Simulation summary

rutile MnF2 was studied in HSE, where its computed electronic band gap equals 4.83 eV. In experiments on MnF2 (P42/mnm), the band gap is 9.0 eV (rutile). Within GGA-PBE, HfZrSiGe in Pmma is found to have an E_f of -0.52 eV/atom. Within LDA, rhombohedral FeNi in R-3m, No. 166 is found to have a total magnetic moment per atom of 1.42 μ_B/atom. When Fe0.5Ni0.5 (alloy, Fm-3m) is measured, the saturation moment per atom is 1.69 μB (experimental value quoted from Swartzendruber et al.). Within GGA-PBEsol, tetragonal SrS2 in I4/mcm, No. 140 is found to have a static relative permittivity of 10.1. CsAuSe in Cmcm (+1.5% biaxial strain in the (001) plane) was studied in WC, where its computed electronic band gap equals 1.61 eV. Within LDA, Sn8C7Ge in P3m1 (+1.6% biaxial strain in the (0001) plane, other dimensions held) is found to have an average DOS within approximately ±0.4 eV of the Fermi level of 0.129 states/eV per atom. SnGe2Si3N8 in Pm (+2.4% biaxial strain in the (001) plane) was studied in PBE0@PBE, where its computed electronic band gap equals 4.40 eV. Within GGA-PBEsol, orthorhombic Si2CN4 in Aea2, No. 41 ((001) plane strained biaxially by +2.4%, remaining dimensions unchanged) (remark: doubtful) is found to have a strain energy per atom of 19.66 meV per atom.